Computed values

formula	space group	experimental value	theory	remark	result
NiO$_6$SrW	P312	-	r2SCAN+U	-	V/N 13.1 Å³ per atom
Cs$_5$GdS$_4$	P4$_2$mc	-	DFT (PBE)	-	total magnetic moment per atom 0.70 μB per atom
ClF$_3$PdRb$_2$	P1	-	r2SCAN meta-GGA	-	density ρ 3.71 g/cm3; energy relative to competing phases 31 meV atom⁻¹; cohesive energy 3.52 eV per atom
Ba4FeTaO8	Cmmm	-	r2SCAN+U	-	current spin polarization along the optimal direction 0.0 %; maximum altermagnetic splitting ΔE$_{max}$ 0.00 eV; avg. altermagnetic splitting ΔE$_{avg}$ 0.000 eV
CdNi$_2$O$_5$	P$\bar{1}$	-	r2SCAN+U	-	total magnetic moment per atom 0.00 μB per atom
Cs$_3$NiO$_6$	P$\bar{1}$	-	r2SCAN+U	the magnetic order is undecided	saturation magnetization 0.15 T; energy of the lowest non-ferromagnetic order relative to the ferromagnetic state 1 meV per magnetic atom
Cs4BSe2I3	P4/mmm	-	r2SCAN meta-GGA	-	calculated bandgap 3.58 eV
GaReSi	P4/mmm	-	r2SCAN meta-GGA	-	shear modulus G 170.2 GPa; elastic modulus 409 GPa
CuS$_2$Sc	Pnma	CuS2Sc (P3m1): volume 18.40 Å³/atom (diffraction)	r2SCAN meta-GGA	-	V/N 18.2 Å³ per atom
Cs$_3$S$_3$Sb	R3c	-	r2SCAN meta-GGA	-	V/N 39.8 Å³ per atom
Li$_3$N$_4$W$_2$	R$\bar{3}$m	-	r2SCAN meta-GGA	-	formation energy -0.68 eV per atom
MgNi$_3$O$_6$	R3	-	r2SCAN+U	-	density ρ 5.37 g/cm3